First-principles data

Task: estimate the PET-OMAD-S+D3(BJ) (machine-learned potential) result for rhombohedral ZrSn₃S₈ (R3̄m) (-1.5% biaxial strain in the (0001) plane).
Answer: volume 21.2 Å³ per atom

Q: What does PET-MAD-S 1.6 (machine-learned potential) give for monoclinic ordered W₀.₅Mo₀.₅O₃ (P2₁) (remark: doubtful: this method may have relaxed the cell to another structure than the given one)?
A: The volume is 13.7 Å³ per atom.

Q: What does rSCAN give for cubic LiAg₂Ga (Fm3̄m)?
A: The volume is 15.6 Å³ per atom.

Measurements on GaInO3 (P63/mmc) find a volume of 11.42 Å³/atom (diffraction).
Q: What does PBE give for rhombohedral GaInO₃ (R3̄)?
A: The volume is 11.6 Å³ per atom.